Formula & Space group & Case & measured & Method & Remark & Result \\
\hline
niobium molybdenum silicide (NbMo2Si6) & C222, no. 21 & Hf_{Mo}, 1 in 8 & - & DFT-HSE06 & doubtful: it includes the strain energy of another functional's geometry & substitution energy E_sub 0.20 eV \\
intermetallic Ru3IrCo3 & P3m1, no. 156 & Fe_{Co} (site 6 of 6), 5.56% Fe & - & DFT-r2SCAN & - & density of states within about 0.4 eV of the Fermi energy 0.955 states/eV per atom; spin polarization near the Fermi level -15.46 %; total magnetic moment per cell 34.35 μ_B; highest spin magnetic moment among all atomic sites 3.004 μ_B \\
ordered BeMg2Te0.5SeS1.5 & Cm, no. 8 & - & - & PET-OMAD-S (machine-learned potential) & - & incompressibility 55 GPa \\
tellurium & P3121, no. 152 & (0001) facet, 9.9 Å film & Te (hexagonal, P3121): work function = 4.95 eV & DFT (LDA) & - & electron work function 4.58 eV \\
ordered YAgTe1.5Se0.5 & P-3m1, no. 164 & - & - & MACE-MPA-0 (machine-learned potential) & - & Debye temperature from elastic wave velocities 184.0 K \\
ordered In0.5Ga0.5S0.5Se0.5 & P2/m, no. 10 & - & - & DFT-r2SCAN & doubtful: it relaxed to a cell whose proportions differ from the given one's by over 8%; without LO-TO splitting & highest-frequency Γ mode without LO–TO splitting 344 cm⁻¹ \\
francium silver tin chloride (FrAgSnCl6) & P312, no. 149 & - & - & r2SCAN+SOC & - & ΔH_f -1.31 eV per atom \\
intermetallic Pd2Cu2InSn & I4mm, no. 107 & - & - & DFT-PBEsol & without LO-TO splitting & highest-frequency Γ mode without LO–TO splitting 207 cm⁻¹ \\
vanadium molybdenum fluoride (VMoF6) & R-3, no. 148 & (10-10) facet, 4.5 Å film & - & LDA+U & - & highest spin magnetic moment among all atomic sites 2.386 μ_B \\
V4MoPt5 & P4/mmm & (110) surface, 5.7 Å film & - & DFT-PBEsol & - & density of states within about 0.2 eV of the Fermi energy 1.153 states/eV per atom \\
intermetallic Au3AgZn4 & R-3m, no. 166 & (11-20) facet, 11.0 Å film & - & DFT-HSE06 & doubtful & density of states within about 0.2 eV of the Fermi energy 0.288 states/eV per atom \\
palladium copper bromide (PdCuBr6) & C2/m, no. 12 & two-dimensional structure, 1 layer & - & HSE12 & - & calculated energy band gap 1.55 eV \\
2H-tin disulfide & - & Y_{Sn}, 1 in 9 & SnS2 (P-3m1): band gap = 2.1 eV (n-type) & HSE06+D3(BJ) & - & calculated largest eigenvalue gap in the neighborhood of the Fermi level 1.990 eV; calculated HOMO-LUMO gap 0.000 eV \\
sodium chromium selenide (NaCrSe2) & R3m, no. 160 & (11-20) facet, 7.4 Å film & - & r2SCAN+rVV10 & - & CBM depth below vacuum 4.20 eV \\
intermetallic TiAl12 & Im-3, no. 204 & (001) facet, 3.8 Å film & - & DFT-PBEsol & - & calculated energy band gap 0.00 eV \\
intermetallic Sc3Cu2Ga9 & C2/m, no. 12 & Hf_{Sc} (next to 2 Cu and 10 Ga), 1 in 6 & - & DFT-PBEsol & - & density of states within about 0.4 eV of the Fermi energy 0.320 states/eV per atom \\
V2W5C2N5 & P3m1 & Ti substituting for W (site 3 of 5), 6.67% Ti & - & DFT-HSE06 & - & density of states within about 0.4 eV of the Fermi energy 0.251 states/eV per atom \\
intermetallic CoAg3Al4 & C222, no. 21 & - & - & MACE-MPA-0 (machine-learned potential) & - & Hill-averaged shear modulus G_H 33.75 GPa; Hill-averaged Young's modulus 91.34 GPa; Hill-averaged Poisson ratio 0.353; polycrystalline longitudinal sound velocity 4.744 km s⁻¹; speed of sound (shear waves, polycrystal) 2.261 km s⁻¹; Debye temperature from elastic wave velocities 304.2 K \\
intermetallic Pd9Sn2Bi & P4/mmm, no. 123 & - & - & PET-OMAD-S (machine-learned potential) & - & ΔH_f -0.45 eV per atom \\
intermetallic Zr8GaCo3 & P422, no. 89 & - & - & r2SCAN+rVV10 & - & ΔH_f -0.23 eV per atom \\
In3Ga2P4Sb & Cm & (010) surface, 8.2 Å film & - & HISS & - & CBM depth below vacuum 3.76 eV \\
VHf3S2Se6 & Cm, no. 8 & two-dimensional structure, 1 layer & - & r2SCAN+D3(BJ) & - & cleaving energy 0.36 J m⁻² \\
ScI3 & - & Ti substituting for Sc in a sheet, 1 in 8 & - & r2SCAN+D3(BJ)-ATM & - & IP 5.53 eV \\
zirconium aluminum nitride (Zr3AlN) & - & (110)-oriented film, about 10 Å thick, with In for the outermost Al & - & HISS & - & density of states within about 0.2 eV of the Fermi energy 0.552 states/eV per atom \\
Sc4CrCuC4 & Cm & - & - & DFT-r2SCAN & doubtful: the average over energy may be far from the value at the Fermi level itself, and can even change the other way & density of states within about 0.4 eV of the Fermi energy 0.399 states/eV per atom \\
nickel oxide & R-3m, no. 166 & Sc_{Ni}, 1 in 14 & undoped NiO (R-3m): band gap = 4.0 eV (powder, O K-edge x-ray emission and absorption) & DFT-HSE06 & doubtful: the moment doesn't fit the electron count, so bands are partly filled on this k-mesh & calculated largest eigenvalue gap in the neighborhood of the Fermi level 4.420 eV; calculated HOMO-LUMO gap 0.000 eV; total magnetic moment per cell 2.25 μ_B; highest spin magnetic moment among all atomic sites 1.655 μ_B \\
intermetallic Nb6WMo5 & Immm, no. 71 & (001) facet, 13.6 Å film & - & DFT-r2SCAN & - & average nearest-neighbour interatomic distance 2.748 Å; height difference between the highest and lowest nuclei in the film 11.30 Å; minimum interatomic distance 2.725 Å \\
famatinite Cu3SbS4 & - & - & - & vdW-DF3-opt2 & - & density of states within about 0.4 eV of the Fermi energy 0.294 states/eV per atom \\
intermetallic MgY2Rh & P4/mmm, no. 123 & Ca_{Mg}, 1 in 8 & - & DFT-HSE06 & - & density of states within about 0.4 eV of the Fermi energy 0.596 states/eV per atom \\
Ga2AlN3 & P-4m2 & neutral N vacancy (site 1 of 3), 48-atom cell, from the pure elements & - & DFT-r2SCAN & doubtful & formation enthalpy 4.19 eV \\
bixbyite In2O3 & Ia-3 & Au substituting for In (site 1 of 2), 1 in 16 & - & optB88-vdW & doubtful: it includes the strain energy of another functional's geometry & substitution energy E_sub 5.11 eV \\
intermetallic IrCo2Ag & R-3m, no. 166 & (11-20) facet, 4.0 Å film & - & DFT-PBEsol & - & net magnetization 0.86 μ_B/atom \\